monoclinic Pb2Si3C5 in C2, no. 5 by GGA-PBE (remark: without LO-TO splitting) -> highest Γ-point phonon frequency 794 cm^-1
monoclinic Al2ZnNi in P2_1/m, no. 11, (100) surface plane, 12.4-Å-thick slab by BLYP (remark: doubtful: it includes the strain energy of another functional's geometry) -> surface energy γ 0.80 J/m²
orthorhombic WCoP in Pnma, no. 62 by GGA-PBE -> N(E) within ~0.4 eV of EF 0.636 states/eV per atom
Cs3RbLi2In2Cl12 in R3m by SevenNet-0 (machine-learned potential) -> VRH shear modulus G 5.22 GPa, VRH Young's modulus 14.02 GPa, highest zone-center phonon frequency of the computed cell 283.0 cm^-1, E_mix (ref. Cs2LiInCl6 and Rb2LiInCl6, both R-3m) 0.873 meV/atom, ν (Hill average) 0.343, longitudinal sound speed in the polycrystalline material 2.587 km s⁻¹
CoNiSi2 in Pmn21 by PET-OMAD-S (machine-learned potential) -> average volume per atom 11.6 Å3/atom
tetragonal nickel (Ni) in I4/mmm, no. 139 by GGA-PBE -> density 8.960 g/cm3, mean NN distance 2.487 Å, average distance between Ni and its 12 nearest neighbours 2.487 Å [observed: Ni (cubic, Fm-3m): density = 8.9 g/cm³ (293 K)]
TaCu in P-6m2, (11-20) surface, 8.4 Å film by GGA-PBE -> work function Φ 3.80 eV
chalcopyrite LiInTe2 in I-42d by MACE-MPA-0 (machine-learned potential) -> average volume per atom 33.4 Å3/atom
tetragonal Al2GaInN4 in I-4, no. 82, (100) surface plane, 4.6-Å-thick slab by GGA-PBE -> conduction band minimum below the vacuum level 4.08 eV
Pb4Te3S in Pm-3m by GGA-PBEsol -> bulk modulus B 48 GPa
WC-type zirconium monotelluride by PET-MAD-S 1.6 (machine-learned potential) -> VRH shear modulus G 56.12 GPa, VRH Young's modulus 139.7 GPa, C11 132.6 GPa, C12 53.66 GPa, C13 68.75 GPa, C33 190.6 GPa
ilmenite-type zinc metasilicate in R-3, no. 148 by RPBE (remark: doubtful: it includes the strain energy of another functional's geometry) -> enthalpy of formation -1.94 eV atom⁻¹ [observed: ZnSiO3 (phase not stated): formation enthalpy = -1260 kJ/mol, or -2.612 eV/atom (298 K)]
monoclinic Al2Sc2InYN6 in C2, no. 5 by r²SCAN (remark: doubtful: it includes the strain energy of another functional's geometry) -> E_mix (ref. YScAlN3 and InScAlN3, both Imm2) -10.77 meV/atom
cubic Al4AsSb3 in P-43m, no. 215 by GGA-PBEsol -> average volume per atom 27.6 Å3/atom
orthorhombic Zn2BaAs2 in Pnma, no. 62, (010) surface plane, 6.3-Å-thick slab by LDA -> surface energy γ 0.79 J/m²
monoclinic PtSnS2Se2 in P2/m, no. 10, atomically thin sheet, N = 2 layers by LDA -> ionisation energy 5.65 eV
MgSiO3 in R3c by MACE-MPA-0 (machine-learned potential) -> C44 120.3 GPa, ν (Hill average) 0.243, longitudinal sound speed in the polycrystalline material 10.12 km s⁻¹, polycrystalline shear wave velocity 5.892 km s⁻¹, θD from elastic constants 948.0 K [observed: MgSiO3 (Pbca): Debye temperature = 732 K (single crystal, from elastic constants, mean sound speed from measured single-crystal elastic constants); MgSiO3 (orthorhombic): Poisson's ratio = 0.216 (single crystal, 298 K, Hill average from single-crystal elastic constants, Brillouin scattering); MgSiO3 (perovskite, Pnma): longitudinal speed of sound = 10.94 km/s (298 K), transverse speed of sound = 6.7 km/s (isotropic aggregate value)]
tetragonal yttrium nickel borocarbide (YNi2B2C) in I4/mmm, no. 139, (100) surface plane, 7.1-Å-thick slab by PET-MAD-S 1.6 (machine-learned potential) -> surface energy γ 2.29 J/m²
monoclinic Mo2WS4Se2 in Cm, no. 8, atomically thin sheet, 1-layer by PBE+D3(BJ) -> ionisation energy 5.57 eV
orthorhombic Ti4HfTa3Si8 in Pmm2, no. 25 by GGA-PBE -> average volume per atom 15.7 Å3/atom
tetragonal AgPdRb2F6 in I4/mmm, no. 139 by GGA-PBEsol -> bulk modulus B 53 GPa
MoWS3Se, atomically thin sheet by HSE (remark: doubtful) -> conduction band minimum below the vacuum level 4.13 eV
monoclinic GaAlInN3 in Cm, no. 8 by PET-OMAD-S (machine-learned potential) -> average volume per atom 12.3 Å3/atom
Ta5Sb3As in Cm by GGA-PBEsol -> average distance between As and its 6 nearest neighbours 2.680 Å, average distance between Sb and its 6 nearest neighbours 2.849 Å
monoclinic SiGe5C4 in Cm, no. 8 by PET-OMAD-S (machine-learned potential) -> enthalpy of formation 0.74 eV atom⁻¹
Bi3SbTe6, neutral Te vacancy (site 1 of 6) in a sheet, 20-atom cell by LDA (remark: doubtful) -> conduction band minimum below the vacuum level 4.68 eV
rhombohedral PbSiCTe in R3m, no. 160, atomically thin sheet, 1-layer by rVV10 (remark: doubtful) -> conduction band minimum below the vacuum level 3.99 eV
orthorhombic palladium monogermanide by LDA -> N(E) within ~0.2 eV of EF 0.255 states/eV per atom
rhombohedral SnZn2GeO6 in R3, no. 146 by LDA -> a-axis lattice constant 5.121 Å, unit cell dimension c 13.68 Å
D023 titanium trialuminide in I4/mmm, no. 139, (100) surface plane, 9.7-Å-thick slab by r²SCAN -> work function Φ 4.42 eV
orthorhombic PtSi in Pnma by GGA-PBE -> a-axis lattice constant 5.661 Å, b 3.625 Å, unit cell dimension c 5.998 Å, density 12.04 g/cm3, mean NN distance 2.438 Å, minimum distance between any two atoms 2.438 Å [observed: a = 5.595, b = 3.603, c = 5.932 Å (diffraction, on the paper's own axes), density = 12.4 g/cm³ (MnP type)]
tetragonal TiZrSr2O6 in I4/m, no. 87, Zr-site Bi, on 1 of 4 sublattice sites by GGA-PBEsol (remark: doubtful) -> total spin magnetic moment of the cell 0.108 Bohr magnetons, largest single-site spin moment (m_max) 0.013 Bohr magnetons